Computed values

formula & space group & system & experimental value & functional & G₀W₀(HSE06) fundamental gap [eV] & smallest same-spin direct gap from G0W0 on top of HSE06 [eV] & splitting between majority- and minority-spin conduction band edges in HSE06-based G0W0 [eV] & VBM exchange splitting ΔE_ex (G₀W₀/HSE06) [eV] \\
\hline
MnO & P63/mmc & start: HSE06 & MnO (Fm-3m): band gap = 4.1 eV (powder, O K-edge x-ray emission and absorption) & G0W0 from HSE06 & 2.83 & 3.08 & 0.00 & 0.00 \\